Computed values

compound & system & functional & result & experiment \\
\hline
ZnMgCl4 & free-standing 2D crystal & DFT (PBE) & lattice parameter a 3.636 Å; unit-cell edge length b 6.293 Å; average distance from each atom to its closest neighbor 2.499 Å; thickness excluding van der Waals radii 2.754 Å; mean Mg–neighbor distance (6 nearest neighbors) 2.520 Å & - \\
tsumgallite (HGaO2) & - & DFT (PBEsol) & lattice parameter a 9.790 Å; unit-cell edge length b 2.971 Å; unit cell dimension c 4.469 Å; D_calc 5.250 g/cm^3; average distance from each atom to its closest neighbor 1.384 Å; smallest interatomic separation 1.033 Å & a = 9.779, b = 2.966, c = 4.516 Å (diffraction, on the paper's own axes), density 5.23 g/cm³ (orthorhombic, 298 K) \\